Computed values

1. monoclinic ZrSe3 in P2_1/m: DFT-r2SCAN computed largest spacing between adjacent energy levels near the Fermi level 0.629 eV, computed ε(lowest unoccupied) − ε(highest occupied) 0.629 eV; vs experiment: optical gap = 1.25 eV (ZrSe3 type)
2. orthorhombic Sb3GaSe6 in Cmc2_1: HSE06+D3(BJ) computed largest spacing between adjacent energy levels near the Fermi level 0.932 eV, computed ε(lowest unoccupied) − ε(highest occupied) 0.932 eV
3. Ga4AsSb3 in Cm: GW (G₀W₀@r2SCAN) computed largest spacing between adjacent energy levels near the Fermi level 0.669 eV, computed ε(lowest unoccupied) − ε(highest occupied) 0.669 eV; vs experiment: GaAs0.25Sb0.75 (alloy, F-43m): band gap = 0.68 eV (polycrystal, 300 K, optical)
4. chalcopyrite AgAlTe2, Te-site Bi, 1 out of 16: DFT-HSE06 computed largest spacing between adjacent energy levels near the Fermi level 0.949 eV, computed ε(lowest unoccupied) − ε(highest occupied) 0.690 eV, total spin moment per cell 1 μB, largest on-site spin moment 0.277 μB; vs experiment: undoped AgAlTe2 (chalcopyrite, I-42d): band gap = 2.35 eV
5. trigonal MnSb2O6 in P-31m: r2SCANh computed largest spacing between adjacent energy levels near the Fermi level 2.190 eV, computed ε(lowest unoccupied) − ε(highest occupied) 2.190 eV, largest on-site spin moment 4.529 μB; vs experiment: MnSb2O6 (P321): band gap = 1.78 eV (nanostructure, photoacoustic spectroscopy); MnSb2O6 (trigonal chiral P321): ordered moment = 4.6 μB (for Mn, 2.6 K, neutron powder diffraction)
6. tetragonal BaCu2O2 in I4_1/amd, O-site As, 1 out of 12: DFT-HSE06 (remark: doubtful) computed largest spacing between adjacent energy levels near the Fermi level 1.028 eV
7. Rb2SnZn2Te4 in P-1: DFT-HSE06 computed largest spacing between adjacent energy levels near the Fermi level 0.972 eV, computed ε(lowest unoccupied) − ε(highest occupied) 0.972 eV
8. rhombohedral Sr3SeF3 in R-3, neutral Se self-interstitial, 28-atom supercell: DD-RSH-CAM computed largest spacing between adjacent energy levels near the Fermi level 2.261 eV, computed ε(lowest unoccupied) − ε(highest occupied) 1.923 eV